Computed values

With GGA-PBEsol, we obtain for CaMgSe2 (C2/m) a volume of 27 Å³ per atom.

Calculations on CsSrBiBr6 (P312, trigonal) (+0.8% biaxial strain in the (11-20) plane) with r²SCAN yield a volume of 46 Å³ per atom.

With r2SCAN+D3(BJ), we obtain for orthorhombic Sb2Se3 (Pnma) (-2% biaxial strain in the (010) plane) a volume of 27 Å³ per atom. When unstrained Sb2Se3 (Pnma) is measured, the volume is 26.92 Å³/atom (diffraction).

With r2SCAN+rVV10, we obtain for Y2O2Se (P-3m1, trigonal) a volume of 17 Å³ per atom.

With HISS, we obtain for Ti2Rh2Co3Ni (Fmmm, orthorhombic) (+1.2% uniaxial strain along [001]) a volume of 12 Å³ per atom.

Calculations on ordered Sn0.125Si0.875 (R3, rhombohedral) with SCAN yield a volume of 20 Å³ per atom.

Calculations on ordered In0.2Ga0.8P0.4As0.6 (R3m, rhombohedral) (+1.2% biaxial strain in the (0001) plane) with MACE-MPA-0 (machine-learned potential) yield a volume of 24 Å³ per atom.

With r2SCAN+rVV10, we obtain for TiMoSTe3 (Cm, monoclinic) a volume of 25 Å³ per atom.

Calculations on KRb3Ge2As4 (Cm) with HSE yield a volume of 33 Å³ per atom.

With r²SCAN, we obtain for B2PAs (I-42d, tetragonal) (+1.6% biaxial strain in the (100) plane) a volume of 13 Å³ per atom.

Calculations on AsSCl (P3m1) with PET-MAD-S 1.6+D3(BJ) (machine-learned potential) yield a volume of 22 Å³ per atom.

Calculations on ordered Hg0.125Zn0.875S0.75Te0.25 (P3m1, trigonal) (+3% biaxial strain in the (0001) plane) with Stillinger-Weber (force field) yield a volume of 23 Å³ per atom.

With r²SCAN, we obtain for Mn (Fm-3m, cubic) a volume of 10 Å³ per atom. Experiment gives Mn (I-43m) a volume of 12.21 Å³/atom (298 K, diffraction).

With r2SCAN+D3(BJ), we obtain for HfSnSe3S (Cm, monoclinic) a volume of 25 Å³ per atom.

With SevenNet-0 (machine-learned potential), we obtain for ordered Mg0.75Zn0.25S0.25Te0.75 (Pmm2, orthorhombic) a volume of 30 Å³ per atom.

Calculations on NbVSe5 (C2, monoclinic) with GGA-PBEsol yield a volume of 21 Å³ per atom.

Calculations on Hf2Ni (I4/mcm, tetragonal) with HSE12s yield a volume of 18 Å³ per atom. When Hf2Ni (I4/mcm) is measured, the volume is 17.95 Å³/atom (diffraction).

With r²SCAN, we obtain for Ti6PtPd (Pm-3) a volume of 16 Å³ per atom.

Calculations on MgGeN2 (I-42d) with SG4 yield a volume of 12 Å³ per atom.

With N12, we obtain for Nb2Pd (C2/m, monoclinic) a volume of 17 Å³ per atom.

Calculations on Hf5Cd (P4/mmm, tetragonal) (-1% uniaxial strain along [100]) with r2SCAN+SOC yield a volume of 22 Å³ per atom.

With GGA-PBEsol, we obtain for GaBNP (P3m1, trigonal) (at 6 GPa) a volume of 11 Å³ per atom.

With SCAN, we obtain for Cs2SiCl5Br (I4mm, tetragonal) a volume of 30 Å³ per atom.

With PET-OMat-S (machine-learned potential), we obtain for scheelite-type ScVO4 (I41/a) a volume of 11 Å³ per atom. Experiment gives ScVO4 (I41/amd) a volume of 11.72 Å³/atom (diffraction).